Relaxed structures from a DFT study of interstitial Ru in CdTe (F-43m)

They can include metastable forms and reference structures, such as a clean host or a free molecule. Learned potentials proposed many of the starting structures, and made any amorphous part.

A periodic cell (Cd64RuTe64, atomic moments summing to 1.7 μB), relaxed in r2SCAN+rVV10:
129
Lattice="-13.0339 0 13.0339 0 13.0339 13.0339 -13.0339 13.0339 0" pbc="T T T"
Cd -0.004 0.007 0.006
Cd -3.256 3.259 0.002
Cd -0.009 3.249 3.249
Cd -3.253 0.004 3.257
Cd -6.492 3.277 3.276
Cd -9.753 6.536 3.268
Cd -13.014 9.793 3.273
Te -4.858 4.902 4.906
Te -8.123 8.164 4.897
Te -11.386 11.425 4.901
Te -14.66 14.66 4.896
Cd -9.753 3.269 6.536
Cd -13.02 6.535 6.535
Cd -6.504 6.524 6.525
Cd -0.027 6.494 6.497
Cd -9.764 9.783 6.525
Cd -19.537 13.003 6.532
Cd -13.03 13.038 6.531
Cd -16.28 16.29 6.535
Cd -9.793 16.258 6.496
Te -8.123 4.897 8.166
Te -11.391 8.164 8.166
Te -4.875 8.152 8.155
Te -14.664 11.412 8.158
Te -8.135 11.412 8.155
Te -17.907 14.658 8.162
Te -11.408 14.669 8.167
Te -14.649 17.913 8.17
Cd -13.012 3.273 9.796
Cd -9.763 6.525 9.786
Cd -13.033 9.789 9.792
Cd -6.507 9.78 9.783
Cd -0.029 9.78 9.781
Cd -9.77 13.036 9.782
Cd -16.131 13.188 9.768
Cd -19.531 16.293 9.793
Cd -6.507 16.261 9.781
Cd -12.923 16.395 9.812
Cd -16.285 19.551 9.782
Cd -19.139 10.196 10.175
Te -11.384 4.899 11.428
Te -14.664 8.152 11.414
Te -8.133 8.153 11.416
Te -11.4 11.412 11.418
Te -4.877 11.409 11.412
Te -21.162 14.656 11.415
Te -8.147 14.662 11.419
Te -17.903 17.92 11.422
Te -11.29 18.022 11.409
Te -14.658 21.172 11.421
Te -14.543 14.772 11.458
Te -17.594 11.72 11.727
Cd -13.029 6.529 13.04
Cd -9.769 9.778 13.041
Cd -6.509 13.037 13.039
Cd -22.789 16.289 13.042
Cd -19.541 19.552 13.041
Cd -12.985 19.575 13.043
Cd -16.285 22.81 13.04
Cd -12.978 13.065 13.075
Cd -16.248 16.341 13.074
Cd -9.744 16.326 13.051
Cd -16.133 9.756 13.19
Cd -19.553 13.186 13.189
Te -14.661 4.894 14.659
Te -17.912 8.153 14.658
Te -11.406 8.16 14.673
Te -21.167 11.412 14.657
Te -8.145 11.417 14.666
Te -24.429 14.661 14.663
Te -11.348 14.691 14.706
Te -4.884 14.67 14.67
Te -21.155 17.912 14.674
Te -14.618 17.969 14.7
Te -8.107 17.952 14.677
Te -17.901 21.173 14.669
Te -11.367 21.215 14.675
Te -14.656 24.439 14.67
Te -14.544 11.445 14.777
Te -17.863 14.77 14.778
Cd -16.282 6.531 16.291
Cd -9.792 6.493 16.265
Cd -19.533 9.79 16.289
Cd -6.506 9.781 16.267
Cd -22.791 13.039 16.29
Cd -9.741 13.038 16.341
Cd -16.247 13.064 16.344
Cd -13.005 16.312 16.317
Cd -16.275 19.573 16.335
Cd -12.919 9.805 16.403
Cd -19.511 16.392 16.397
Te -14.651 8.162 17.916
Te -17.907 11.415 17.921
Te -21.156 14.669 17.915
Te -24.444 17.911 17.915
Te -11.375 17.946 17.946
Te -21.171 21.166 17.869
Te -17.921 24.439 17.91
Te -11.284 11.393 18.037
Te -14.615 14.69 17.973
Te -8.105 14.678 17.955
Te -17.91 18.018 18.028
Te -14.645 21.214 17.953
Cd -16.286 9.778 19.552
Cd -19.542 13.036 19.553
Cd -12.979 13.036 19.579
Cd -16.27 16.323 19.577
Cd -19.617 19.633 19.643
Cd -16.322 22.821 19.561
Cd -22.703 22.711 19.654
Te -14.659 11.417 21.174
Te -17.903 14.662 21.176
Te -11.366 14.676 21.217
Te -21.18 17.863 21.174
Te -14.644 17.949 21.214
Te -24.491 21.169 21.183
Te -17.95 21.256 21.256
Te -21.097 24.405 21.261
Ru -20.649 21.688 21.702
Cd -22.711 19.637 22.732
Cd -16.284 13.036 22.813
Cd -16.323 19.559 22.816
Cd -22.794 26.033 22.824
Te -14.656 14.671 24.439
Te -17.924 17.908 24.435
Te -21.099 21.26 24.4
Te -24.457 24.439 24.436
Cd -19.543 19.564 26.029
Cd -22.797 22.823 26.028

A periodic cell (Cd64RuTe64, charge -1, atomic moments summing to 0.9 μB), relaxed in r2SCAN+rVV10:
129
Lattice="-13.0339 0 13.0339 0 13.0339 13.0339 -13.0339 13.0339 0" pbc="T T T"
Cd -0.014 0.023 0.019
Cd -3.26 3.269 0.008
Cd -3.27 0.017 3.277
Cd -6.526 3.258 3.273
Cd -9.781 6.535 3.256
Cd -13.037 9.786 3.266
Te -4.887 4.9 4.887
Te -8.143 8.16 4.884
Te -11.403 11.421 4.889
Te -14.662 14.676 4.897
Cd -9.774 3.277 6.507
Cd -3.267 3.265 6.526
Cd -13.051 6.528 6.521
Cd -6.516 6.531 6.518
Cd -9.774 9.791 6.517
Cd -13.047 13.026 6.526
Cd -9.76 16.246 6.513
Cd -13.015 19.484 6.478
Te -8.145 4.9 8.148
Te -11.401 8.153 8.142
Te -4.88 8.158 8.146
Te -14.674 11.401 8.149
Te -8.139 11.414 8.145
Te -17.931 14.664 8.149
Te -11.42 14.646 8.152
Te -14.66 17.922 8.156
Cd -9.797 0.103 9.816
Cd -13.052 3.289 9.773
Cd -6.497 3.287 9.778
Cd -9.777 6.528 9.782
Cd -3.245 6.538 9.782
Cd -13.041 9.771 9.774
Cd -6.513 9.787 9.78
Cd -16.284 13.049 9.781
Cd -9.778 13.031 9.782
Cd -6.491 16.229 9.772
Cd -13.03 16.286 9.782
Cd -9.869 19.476 9.911
Te -11.406 4.898 11.411
Te -14.676 8.143 11.398
Te -8.137 8.15 11.408
Te -17.928 11.433 11.387
Te -11.408 11.394 11.407
Te -4.881 11.413 11.41
Te -8.146 14.638 11.428
Te -21.161 14.715 11.431
Te -14.661 14.668 11.418
Te -17.904 17.942 11.413
Te -14.658 21.205 11.411
Te -11.491 17.897 11.514
Cd -13.041 6.531 13.032
Cd -16.322 9.778 13.009
Cd -9.773 9.771 13.041
Cd -13.043 13.019 13.04
Cd -19.537 13.057 13.041
Cd -6.526 19.491 12.989
Cd -16.291 22.816 13.046
Cd -9.766 3.294 13.061
Cd -22.815 9.862 13.081
Cd -6.519 13.018 13.053
Cd -16.281 16.306 13.055
Cd -9.778 16.265 13.052
Cd -19.543 19.564 13.059
Cd -13.099 19.584 13.111
Te -17.95 8.133 14.634
Te -14.668 4.901 14.67
Te -11.404 8.142 14.667
Te -14.671 11.38 14.66
Te -8.149 11.399 14.676
Te -21.168 11.464 14.706
Te -24.438 14.681 14.669
Te -17.917 14.687 14.684
Te -11.424 14.654 14.676
Te -4.893 14.671 14.669
Te -21.134 17.899 14.68
Te -14.719 17.95 14.731
Te -8.158 17.919 14.669
Te -17.871 21.159 14.671
Te -11.4 21.21 14.665
Te -14.672 24.458 14.679
Cd -13.036 3.271 16.295
Cd -16.305 6.545 16.284
Cd -19.539 9.784 16.282
Cd -13.02 9.779 16.306
Cd -16.277 13.042 16.284
Cd -9.783 13.034 16.297
Cd -22.8 13.084 16.327
Cd -13.051 16.301 16.295
Cd -22.775 19.549 16.269
Cd -19.504 22.809 16.262
Cd -19.399 16.402 16.394
Cd -16.432 19.44 16.449
Te -21.074 21.11 17.838
Te -14.655 8.138 17.929
Te -17.913 11.408 17.918
Te -11.402 11.421 17.933
Te -21.133 14.691 17.9
Te -14.682 14.685 17.931
Te -8.148 14.653 17.937
Te -24.394 17.9 17.903
Te -11.406 17.936 17.917
Te -14.661 21.165 17.886
Te -17.928 24.451 17.934
Te -18.166 18.133 18.174
Cd -9.68 9.729 19.407
Cd -16.39 16.402 19.414
Cd -16.28 9.788 19.548
Cd -19.545 13.055 19.548
Cd -16.267 22.804 19.516
Cd -13.042 13.055 19.551
Cd -19.579 26.034 19.591
Cd -20.676 20.49 20.643
Te -17.884 14.676 21.141
Te -14.673 17.898 21.145
Te -17.858 21.095 21.065
Te -24.564 21.322 21.081
Te -14.69 11.448 21.182
Te -11.421 14.704 21.173
Te -21.263 17.783 21.286
Te -21.262 24.465 21.262
Ru -22.271 21.966 22.216
Cd -19.402 22.769 22.694
Cd -13.06 9.841 22.827
Cd -16.312 13.068 22.809
Cd -16.282 19.544 22.774
Te -14.666 14.679 24.444
Te -17.907 17.903 24.41
Te -24.443 24.485 24.45
Te -21.073 21.371 24.545

A periodic cell (Cd64RuTe64, charge +1, atomic moments summing to 2.6 μB), relaxed in r2SCAN+rVV10:
129
Lattice="-13.0339 0 13.0339 0 13.0339 13.0339 -13.0339 13.0339 0" pbc="T T T"
Cd -6.502 6.395 0.139
Cd -0.15 0.051 0.152
Cd -9.791 6.545 3.269
Cd -3.28 6.497 3.282
Cd -13.004 9.763 3.264
Cd -6.529 9.782 3.273
Cd -9.772 13.024 3.27
Cd -13.058 16.286 3.29
Te -4.911 4.87 4.912
Te -8.152 8.151 4.897
Te -11.402 11.402 4.896
Te -14.688 14.646 4.911
Cd -9.779 3.301 6.498
Cd -0.137 6.395 6.507
Cd -13.045 6.51 6.542
Cd -6.528 6.524 6.529
Cd -16.25 9.776 6.494
Cd -9.781 9.773 6.532
Cd -3.27 9.782 6.53
Cd -13.032 13.029 6.524
Cd -6.524 13.031 6.527
Cd -16.36 16.231 6.537
Cd -9.773 16.285 6.53
Te -8.153 4.895 8.155
Te -11.41 8.142 8.154
Te -4.895 8.151 8.154
Te -14.656 11.4 8.152
Te -8.151 11.4 8.153
Te -17.988 14.6 8.176
Te -11.401 14.656 8.151
Te -14.729 17.855 8.196
Cd -9.776 0.19 9.777
Cd -13.051 3.268 9.802
Cd -6.497 3.3 9.78
Cd -16.288 6.502 9.804
Cd -9.786 6.519 9.787
Cd -3.268 6.545 9.792
Cd -19.36 9.781 9.769
Cd -13.035 9.768 9.785
Cd -6.53 9.772 9.783
Cd -9.78 13.021 9.781
Cd -3.269 13.025 9.774
Cd -16.251 13.056 9.777
Cd -13.004 16.285 9.792
Cd -6.529 16.286 9.774
Te -11.416 4.89 11.417
Te -14.664 8.137 11.416
Te -8.153 8.142 11.412
Te -17.867 11.442 11.436
Te -11.41 11.398 11.411
Te -4.895 11.402 11.403
Te -21.144 14.717 11.438
Te -14.644 14.674 11.421
Te -8.15 14.656 11.402
Te -17.912 17.941 11.423
Te -11.385 17.961 11.385
Te -14.626 21.196 11.387
Cd -6.541 6.51 13.046
Cd -22.806 9.8 13.021
Cd -9.784 9.768 13.035
Cd -3.262 9.764 13.004
Cd -19.546 13.039 13.046
Cd -13.043 13.011 13.044
Cd -6.523 13.03 13.032
Cd -16.293 16.292 13.039
Cd -9.79 16.287 13.004
Cd -13.035 19.548 13.035
Cd -9.801 3.268 13.051
Cd -13.052 6.503 13.053
Cd -16.285 9.751 13.052
Cd -3.287 16.286 13.06
Te -11.419 14.675 14.643
Te -17.908 21.167 14.643
Te -11.388 21.196 14.628
Te -14.681 4.876 14.683
Te -17.935 8.141 14.683
Te -11.414 8.138 14.665
Te -21.181 11.405 14.655
Te -14.675 11.393 14.678
Te -8.151 11.401 14.655
Te -4.909 14.647 14.688
Te -24.447 14.662 14.69
Te -17.92 14.666 14.671
Te -21.193 17.911 14.678
Te -14.657 17.925 14.659
Te -8.194 17.857 14.731
Te -14.732 24.396 14.733
Cd -6.493 9.776 16.248
Cd -9.803 6.502 16.289
Cd -13.05 9.75 16.287
Cd -16.299 13.033 16.299
Cd -9.775 13.057 16.25
Cd -19.554 16.287 16.299
Cd -13.038 16.291 16.293
Cd -16.292 19.547 16.292
Cd -6.535 16.232 16.359
Cd -16.36 26.054 16.361
Te -14.68 8.14 17.938
Te -17.927 11.407 17.93
Te -11.435 11.444 17.867
Te -21.183 14.661 17.929
Te -14.67 14.666 17.92
Te -24.449 17.917 17.945
Te -17.918 17.915 17.919
Te -11.422 17.941 17.913
Te -21.139 21.15 17.866
Te -14.643 21.166 17.91
Te -8.175 14.601 17.988
Te -17.989 24.413 17.988
Cd -9.766 9.782 19.356
Cd -13.044 13.039 19.547
Cd -19.546 19.539 19.547
Cd -16.299 16.287 19.555
Cd -19.659 25.965 19.658
Te -24.431 21.196 21.035
Te -11.437 14.717 21.145
Te -17.866 21.15 21.142
Te -14.653 11.407 21.182
Te -17.927 14.662 21.185
Te -21.181 17.934 21.183
Te -14.678 17.911 21.194
Te -21.357 24.267 21.357
Cd -13.018 9.802 22.807
Cd -22.795 19.575 22.794
Ru -23.119 22.524 23.119
Te -14.688 14.662 24.45
Te -21.037 21.193 24.433
Te -24.444 24.603 24.447
Te -17.943 17.915 24.451

A periodic cell (Cd64RuTe64, charge +3, atomic moments summing to 0.8 μB), relaxed in r2SCAN+rVV10:
129
Lattice="-13.0339 0 13.0339 0 13.0339 13.0339 -13.0339 13.0339 0" pbc="T T T"
Cd -0.202 0.245 0.165
Cd -9.804 9.828 0.212
Cd -6.175 6.177 0.343
Cd -0.028 3.277 3.259
Cd -9.786 6.552 3.315
Cd -13.035 9.798 3.288
Cd -6.541 9.794 3.331
Cd -9.791 13.038 3.297
Te -4.904 4.89 4.868
Te -8.151 8.152 4.918
Te -11.411 11.411 4.9
Te -14.682 14.662 4.878
Cd -6.345 0.249 6.303
Cd -0.171 6.425 6.34
Cd -9.794 3.346 6.525
Cd -3.264 3.276 6.502
Cd -6.505 6.515 6.516
Cd -13.048 6.558 6.505
Cd -16.265 9.797 6.521
Cd -9.788 9.787 6.537
Cd -3.311 9.788 6.527
Cd -13.045 13.049 6.507
Cd -6.543 13.044 6.512
Cd -9.799 16.26 6.509
Te -11.414 8.152 8.14
Te -4.908 8.158 8.149
Te -14.654 11.412 8.142
Te -8.151 11.411 8.139
Te -11.41 14.653 8.143
Te -8.153 4.918 8.15
Te -17.923 14.692 8.188
Te -14.67 17.934 8.159
Cd -9.805 0.246 9.741
Cd -9.822 19.317 9.729
Cd -13.031 3.346 9.761
Cd -6.536 3.317 9.782
Cd -3.296 6.531 9.762
Cd -16.236 6.551 9.766
Cd -9.782 6.554 9.774
Cd -19.347 9.824 9.752
Cd -13.017 9.789 9.764
Cd -6.548 9.783 9.77
Cd -0.148 9.823 9.773
Cd -16.257 13.034 9.765
Cd -9.789 13.012 9.764
Cd -3.32 13.016 9.755
Cd -6.546 16.227 9.767
Cd -13.044 16.261 9.753
Te -11.405 4.918 11.401
Te -14.634 8.152 11.401
Te -8.152 8.157 11.402
Te -17.884 11.448 11.444
Te -11.414 11.412 11.402
Te -4.91 11.405 11.396
Te -8.151 14.626 11.4
Te -21.168 14.701 11.428
Te -14.677 14.678 11.399
Te -17.926 17.941 11.409
Te -11.45 17.877 11.438
Te -14.672 21.178 11.399
Cd -9.779 3.319 13.025
Cd -6.528 6.537 13.026
Cd -16.222 9.793 13.012
Cd -9.785 9.783 13.007
Cd -3.298 9.775 13.008
Cd -13.04 13.046 13.008
Cd -6.506 13.035 13.046
Cd -19.543 13.062 13.046
Cd -9.784 16.228 13.004
Cd -16.299 16.306 13.027
Cd -13.054 19.554 13.035
Cd -13.038 6.516 13.05
Te -11.404 8.157 14.648
Te -8.157 11.404 14.642
Te -14.668 24.417 14.639
Te -14.689 4.893 14.652
Te -17.921 8.233 14.667
Te -14.661 11.437 14.661
Te -21.145 11.451 14.708
Te -24.406 14.698 14.671
Te -17.928 14.69 14.659
Te -11.43 14.67 14.658
Te -4.895 14.684 14.658
Te -21.178 17.941 14.661
Te -14.678 17.939 14.653
Te -8.226 17.915 14.671
Te -17.931 21.192 14.659
Te -11.44 21.161 14.692
Cd -13.03 9.787 16.241
Cd -9.798 13.018 16.23
Cd -16.312 6.532 16.28
Cd -9.791 6.528 16.258
Cd -6.551 9.773 16.258
Cd -3.275 13.036 16.276
Cd -16.307 13.052 16.279
Cd -19.56 16.307 16.289
Cd -13.046 16.315 16.275
Cd -6.551 16.288 16.294
Cd -16.304 19.561 16.282
Te -14.707 8.212 17.882
Te -17.923 11.435 17.925
Te -11.453 11.448 17.895
Te -21.185 14.678 17.911
Te -14.693 14.703 17.894
Te -8.238 14.69 17.904
Te -24.428 17.928 17.912
Te -17.933 17.94 17.909
Te -11.438 17.946 17.912
Te -21.192 21.177 17.919
Te -14.683 21.2 17.904
Te -17.945 24.414 17.916
Cd -9.782 9.833 19.4
Cd -13.084 13.082 19.506
Cd -16.313 16.315 19.54
Cd -19.55 19.555 19.535
Te -14.688 11.443 21.139
Te -11.466 14.729 21.124
Te -21.148 17.876 21.135
Te -14.674 17.945 21.148
Te -17.926 14.668 21.156
Te -24.44 21.149 21.174
Te -17.896 21.163 21.15
Te -21.229 24.443 21.256
Ru -23.222 23.151 22.408
Te -21.712 21.679 23.916
Te -14.683 14.69 24.35
Te -17.916 17.915 24.359
Te -24.367 24.452 24.402
Cd -16.292 16.288 26.035

A periodic cell (Cd27RuTe27, charge +2, atomic moments summing to 3.3 μB), relaxed in r2SCAN+rVV10 with forces of up to 0.11 eV/Å left:
55
Lattice="9.7754 0 -9.7754 0 9.7754 -9.7754 9.7754 9.7754 0" pbc="T T T"
Cd 9.796 9.774 -19.518
Te 14.731 14.525 -17.969
Te 11.413 11.361 -17.89
Te 17.913 17.911 -17.921
Cd 9.797 6.568 -16.284
Cd 6.568 9.761 -16.273
Cd 13.052 9.764 -16.259
Cd 9.766 12.941 -16.263
Cd 13.056 15.919 -16.263
Te 14.554 17.855 -14.764
Te 17.898 14.709 -14.682
Te 11.421 8.137 -14.639
Te 8.124 11.355 -14.618
Te 14.677 11.376 -14.638
Te 11.352 14.534 -14.578
Cd 13.069 6.554 -13.029
Cd 9.82 9.779 -13.022
Cd 16.299 9.788 -13.011
Cd 6.534 13.031 -12.999
Cd 13.071 12.977 -12.99
Cd 9.784 16.27 -12.999
Cd 6.594 6.556 -12.947
Cd 9.652 3.509 -12.83
Te 14.705 8.126 -11.373
Te 4.893 11.358 -11.436
Te 11.406 11.39 -11.357
Te 17.936 11.4 -11.375
Te 8.154 14.642 -11.387
Te 14.634 14.711 -11.417
Te 11.39 17.929 -11.416
Te 11.486 4.945 -11.31
Te 8.191 8.191 -11.341
Cd 6.711 3.516 -9.892
Cd 3.251 6.583 -9.76
Cd 13.063 9.771 -9.834
Cd 3.26 12.937 -9.773
Cd 9.786 13.053 -9.756
Cd 6.538 16.264 -9.752
Cd 9.808 6.572 -9.723
Cd 6.487 9.782 -9.74
Te 8.161 11.39 -8.157
Te 14.711 11.467 -8.171
Te 11.392 14.7 -8.161
Te 4.893 8.137 -8.12
Te 8.227 4.941 -8.046
Te 11.608 8.173 -7.927
Cd 3.248 3.396 -6.51
Cd 6.493 6.542 -6.476
Cd 9.658 9.745 -6.504
Cd 6.551 12.976 -6.472
Ru 13.121 10.063 -6.415
Te 11.32 11.469 -4.873
Te 4.907 4.875 -4.847
Te 8.145 8.113 -4.834
Cd 3.233 0.013 -3.247

A periodic cell (Cd64RuTe64, charge +2, atomic moments summing to 3.3 μB), relaxed in r2SCAN+rVV10:
129
Lattice="-13.0339 0 13.0339 0 13.0339 13.0339 -13.0339 13.0339 0" pbc="T T T"
Cd -3.255 3.3 0.043
Cd -6.505 6.49 0.013
Cd -3.283 6.513 3.235
Cd -13.032 16.214 3.229
Cd -6.476 3.298 3.268
Cd -9.775 6.525 3.253
Cd -13.035 9.775 3.263
Cd -6.547 9.774 3.252
Cd -9.775 13.025 3.262
Te -4.851 4.906 4.922
Te -8.15 8.143 4.891
Te -11.403 11.397 4.885
Te -14.665 14.639 4.886
Cd -9.786 3.298 6.523
Cd -13.033 6.543 6.517
Cd -6.544 6.512 6.519
Cd -16.285 9.771 6.516
Cd -9.784 9.774 6.517
Cd -3.363 9.754 6.505
Cd -13.034 13.015 6.517
Cd -6.516 13.003 6.524
Cd -16.322 16.213 6.519
Cd -9.751 16.226 6.518
Cd -13.035 19.253 6.516
Te -14.665 11.396 8.148
Te -11.402 14.64 8.148
Te -8.145 4.889 8.161
Te -11.397 8.144 8.154
Te -4.901 8.125 8.168
Te -8.153 11.4 8.151
Te -17.951 14.625 8.159
Te -14.714 17.818 8.194
Cd -9.773 0.011 9.778
Cd -13.033 3.301 9.772
Cd -6.52 3.253 9.776
Cd -16.296 6.527 9.779
Cd -9.768 6.534 9.785
Cd -19.53 9.77 9.771
Cd -13.034 9.774 9.769
Cd -6.539 9.78 9.772
Cd -16.283 13.027 9.777
Cd -9.768 13.04 9.783
Cd -13.031 16.226 9.8
Cd -16.299 19.526 9.774
Cd -9.719 19.536 9.831
Cd -13.038 22.808 9.832
Cd -3.429 13.252 9.951
Te -11.389 4.89 11.41
Te -14.655 8.141 11.407
Te -8.138 8.148 11.416
Te -17.923 11.405 11.404
Te -11.398 11.4 11.398
Te -4.897 11.393 11.414
Te -14.667 14.634 11.435
Te -21.183 14.658 11.402
Te -8.144 14.676 11.406
Te -17.928 17.913 11.402
Te -11.431 17.941 11.376
Te -14.68 21.174 11.391
Cd -13.025 6.515 13.018
Cd -16.288 9.774 13.012
Cd -9.782 9.778 13.018
Cd -19.555 13.035 13.027
Cd -13.018 13.007 13.034
Cd -6.519 13.054 13.036
Cd -22.807 16.286 13.032
Cd -16.301 16.29 13.028
Cd -9.772 16.334 13.001
Cd -19.554 19.54 13.031
Cd -13.041 19.564 13.034
Cd -16.287 22.806 13.046
Cd -9.789 22.805 13.043
Cd -13.042 26.033 13.032
Te -24.428 14.626 14.633
Te -11.433 14.71 14.633
Te -14.681 17.938 14.642
Te -14.63 4.906 14.7
Te -11.385 8.132 14.662
Te -17.915 8.158 14.67
Te -21.185 11.403 14.652
Te -14.673 11.407 14.67
Te -8.138 11.392 14.657
Te -17.93 14.665 14.655
Te -4.887 14.673 14.667
Te -21.181 17.913 14.658
Te -8.144 17.916 14.673
Te -17.934 21.179 14.652
Te -11.411 21.176 14.66
Te -14.669 24.429 14.664
Cd -9.599 13.254 16.127
Cd -13.039 9.765 16.207
Cd -3.266 13.034 16.285
Cd -16.3 13.053 16.279
Cd -19.557 16.29 16.285
Cd -13.038 16.355 16.28
Cd -22.805 19.528 16.288
Cd -16.302 19.565 16.282
Cd -19.537 22.808 16.299
Te -17.917 11.405 17.898
Te -11.374 11.454 17.885
Te -21.153 14.633 17.915
Te -14.685 14.708 17.89
Te -24.391 17.819 17.87
Te -17.934 17.93 17.902
Te -11.405 17.938 17.923
Te -21.188 21.173 17.906
Te -14.668 21.177 17.913
Te -17.918 24.43 17.919
Te -8.108 14.708 17.966
Te -14.53 8.165 18.056
Cd -13.046 13.189 19.535
Cd -16.293 16.346 19.544
Cd -19.544 19.557 19.541
Cd -19.552 26.029 19.548
Ru -12.999 10.07 19.591
Cd -22.741 22.802 19.555
Te -17.951 14.707 21.145
Te -24.552 21.165 21.065
Te -14.714 11.455 21.196
Te -11.394 14.683 21.198
Te -21.208 17.941 21.151
Te -14.662 17.939 21.18
Te -17.923 21.174 21.173
Te -21.193 24.428 21.196
Cd -19.582 16.332 22.808
Te -17.913 17.916 24.439
Te -24.433 24.433 24.419
Te -14.627 14.709 24.478
Te -21.166 21.192 24.452

A periodic cell (Cd27RuTe27, charge +2, atomic moments summing to 3.3 μB), relaxed in r2SCAN+rVV10 with forces of up to 0.12 eV/Å left:
55
Lattice="9.7754 0 -9.7754 0 9.7754 -9.7754 9.7754 9.7754 0" pbc="T T T"
Te 11.471 11.329 -17.991
Te 17.961 17.858 -17.977
Te 14.674 14.611 -17.939
Cd 10.017 13.016 -16.327
Cd 13.076 16.251 -16.32
Cd 16.325 19.397 -16.335
Te 8.109 11.472 -14.807
Te 11.327 8.161 -14.729
Te 14.671 11.353 -14.689
Te 17.907 14.61 -14.693
Te 14.666 17.887 -14.688
Te 11.461 14.665 -14.636
Cd 13.063 12.977 -13.065
Cd 16.261 16.217 -13.086
Cd 13.049 19.516 -13.052
Cd 9.722 9.712 -12.998
Cd 9.802 16.279 -13.023
Cd 12.788 6.687 -12.869
Cd 6.54 13.034 -12.95
Te 17.959 11.327 -11.452
Te 11.35 11.396 -11.458
Te 11.349 4.798 -11.384
Te 8.059 8.085 -11.428
Te 14.678 8.117 -11.394
Te 4.908 11.353 -11.444
Te 8.186 14.644 -11.4
Te 14.64 14.618 -11.423
Te 11.436 17.888 -11.422
Cd 12.854 9.643 -9.89
Cd 16.325 12.992 -9.934
Cd 9.768 6.546 -9.841
Cd 6.506 9.762 -9.759
Cd 3.316 13.003 -9.807
Cd 9.769 13.003 -9.75
Cd 6.517 16.236 -9.775
Cd 13.024 16.257 -9.794
Cd 9.804 19.511 -9.807
Te 4.878 8.088 -8.174
Te 14.679 11.322 -8.212
Te 8.146 11.357 -8.16
Te 11.423 14.617 -8.159
Te 8.09 4.739 -8.067
Te 11.359 8.069 -8.114
Ru 6.213 3.256 -6.483
Cd 6.547 6.612 -6.519
Cd 3.293 9.746 -6.536
Cd 9.77 9.784 -6.516
Cd 6.52 12.989 -6.54
Cd 13.001 13.035 -6.497
Cd 9.758 16.219 -6.541
Te 8.186 8.123 -4.871
Te 11.438 11.363 -4.902
Te 4.878 4.966 -4.802
Cd 6.506 9.752 -3.289
Cd 9.762 12.993 -3.322

A periodic cell (Cd64RuTe64, charge +2, atomic moments summing to 3.3 μB), relaxed in r2SCAN+rVV10:
129
Lattice="-13.0339 0 13.0339 0 13.0339 13.0339 -13.0339 13.0339 0" pbc="T T T"
Cd -13.027 9.772 3.253
Te -14.59 14.62 4.837
Te -8.156 8.146 4.879
Te -11.392 11.392 4.875
Te -4.943 4.77 4.998
Cd -6.493 6.655 6.529
Cd -9.765 9.8 6.518
Cd -12.989 13.016 6.522
Cd -16.041 16.304 6.503
Ru -6.834 3.279 6.551
Te -17.96 14.779 8.021
Te -11.465 8.186 8.108
Te -14.71 11.438 8.114
Te -8.143 11.405 8.148
Te -11.391 14.658 8.144
Te -8.156 4.967 8.216
Te -4.85 8.164 8.181
Te -14.587 17.962 8.185
Cd -13.1 9.815 9.779
Cd -6.525 9.798 9.776
Cd -22.807 13.03 9.78
Cd -16.319 13.028 9.784
Cd -9.781 13.026 9.774
Cd -3.272 13.033 9.773
Cd -12.986 16.279 9.793
Cd -16.251 19.565 9.794
Cd -19.53 16.317 9.889
Cd -10.01 6.71 9.957
Te -11.455 4.851 11.439
Te -14.683 8.14 11.402
Te -8.135 8.156 11.425
Te -17.942 11.405 11.393
Te -11.425 11.402 11.395
Te -4.887 11.393 11.41
Te -21.173 14.657 11.401
Te -14.694 14.679 11.37
Te -8.15 14.655 11.392
Te -17.883 17.946 11.426
Te -11.392 17.928 11.411
Te -14.639 21.189 11.414
Cd -13.021 0 13.024
Cd -22.797 9.776 13.03
Cd -16.31 9.767 13.032
Cd -9.814 9.78 13.039
Cd -3.253 9.775 13.03
Cd -13.085 13.017 13.001
Cd -6.538 13.022 13.002
Cd -22.788 16.296 13.046
Cd -9.772 16.282 13.009
Cd -13.024 19.551 13.037
Cd -13.091 6.52 13.063
Cd -19.539 13.034 13.052
Cd -16.28 16.285 13.064
Cd -19.553 19.545 13.058
Te -4.863 14.622 14.631
Te -24.42 14.655 14.645
Te -11.458 14.689 14.626
Te -14.644 24.428 14.648
Te -14.705 4.855 14.693
Te -17.951 8.127 14.669
Te -11.424 8.132 14.663
Te -21.175 11.403 14.66
Te -14.685 11.395 14.659
Te -8.148 11.399 14.661
Te -17.92 14.664 14.669
Te -21.176 17.92 14.669
Te -14.66 17.933 14.664
Te -8.165 17.928 14.654
Te -17.918 21.184 14.653
Te -11.395 21.182 14.659
Cd -6.498 16.282 16.149
Cd -9.969 12.906 16.162
Cd -16.312 6.53 16.279
Cd -9.778 6.519 16.284
Cd -13.082 9.743 16.274
Cd -6.535 9.746 16.278
Cd -19.546 9.795 16.292
Cd -22.796 13.039 16.29
Cd -16.301 13.032 16.296
Cd -26.016 16.304 16.265
Cd -19.552 16.29 16.3
Cd -13.067 16.297 16.305
Cd -16.307 19.549 16.291
Cd -9.789 19.559 16.285
Cd -16.261 26.052 16.267
Te -14.695 8.111 17.94
Te -17.923 11.401 17.929
Te -11.454 11.365 17.95
Te -8.149 14.628 17.878
Te -21.178 14.657 17.922
Te -14.676 14.661 17.924
Te -24.424 17.92 17.918
Te -17.925 17.919 17.917
Te -11.409 17.926 17.917
Te -21.18 21.167 17.917
Te -14.664 21.178 17.904
Te -17.897 24.412 17.877
Cd -16.28 9.804 19.548
Cd -22.798 16.292 19.547
Cd -16.315 16.289 19.548
Cd -19.555 19.54 19.547
Cd -13.076 19.536 19.541
Cd -26.016 19.574 19.536
Cd -22.795 22.793 19.541
Cd -16.295 22.779 19.543
Cd -19.531 25.945 19.526
Cd -19.552 13.04 19.55
Cd -13.063 13.047 19.557
Cd -9.859 16.315 19.571
Te -14.659 11.404 21.193
Te -17.926 14.655 21.183
Te -11.401 14.655 21.186
Te -21.179 17.915 21.177
Te -14.682 17.915 21.176
Te -24.42 21.19 21.185
Te -17.924 21.17 21.169
Te -21.182 24.434 21.183
Cd -19.554 16.29 22.798
Cd -13.07 16.285 22.79
Cd -22.798 19.546 22.8
Cd -16.309 19.547 22.805
Cd -26.053 22.816 22.807
Cd -19.546 22.788 22.8
Te -14.661 14.646 24.434
Te -17.928 17.912 24.432
Te -21.179 21.178 24.43
Te -24.423 24.436 24.437
Cd -16.29 16.289 26.029
Cd -19.556 19.545 26.042
